Calculated properties

DFT-PBEsol run on As2 Ru2 Sr1 (space group I4/mmm, No. 139) finished: average volume per atom = 19.1 Å³/atom
DFT-PBEsol run on orthorhombic Cu₃Ge, ε_biax = +1% in the (010) plane finished: average volume per atom = 12.3 Å³/atom
WC run on ordered Ba₀.₅Ca₀.₅S (space group R3̄m, No. 166) finished: average volume per atom = 26.9 Å³/atom
r²SCAN+rVV10 run on C2 F6 S1 (space group P2₁/m, No. 11) finished: average volume per atom = 13.0 Å³/atom
MS-PBEl run on Al1 Au3 Ga2 O6 (space group C2/m, No. 12) finished: average volume per atom = 11.9 Å³/atom
WC run on Al1 Au1 Nb1 (space group I4mm, No. 107) finished: average volume per atom = 16.5 Å³/atom
DFT-PBEsol run on HfNbZn6 (space group P4/mmm) finished: average volume per atom = 15.1 Å³/atom
DFT-r2SCAN run on Li1 Na1 Nb2 S6 (space group Pmm2, No. 25) finished: average volume per atom = 25.5 Å³/atom
DFT-PBEsol run on tetragonal zircon BiVO₄, ε_biax = +0.75% in the (001) plane finished: average volume per atom = 14.4 Å³/atom [experimental value: unstrained BiVO4 (I41/amd): volume 14.63 Å³/atom (diffraction)]
MACE-MPA-0 (machine-learned potential) run on S1 Sb2 Y3 (space group P3̄m1, No. 164) finished: average volume per atom = 27.0 Å³/atom
r²SCAN+D3(BJ) run on O4 Sr1 (space group P2/m, No. 10) finished: average volume per atom = 14.6 Å³/atom
optPBE-vdW run on AuCu5Ga2 (space group I4/mmm) finished: average volume per atom = 13.8 Å³/atom
PET-OMAD-S (machine-learned potential) run on Nb1 Pt1 Rh1 Ru1 (space group Pmmm, No. 47) finished: average volume per atom = 14.5 Å³/atom
DFT-HSE06 run on Cs2 Ge1 Hg1 Se4 (space group I4̄2m, No. 121) finished: average volume per atom = 33.8 Å³/atom
optB88-vdW run on WNb (space group P42/mmc) finished: average volume per atom = 17.2 Å³/atom
PET-OMat-S (machine-learned potential) run on S1 Tl2 (space group P3̄m1, No. 164) finished: average volume per atom = 33.6 Å³/atom [experimental value: volume 28.71 Å³/atom (diffraction)]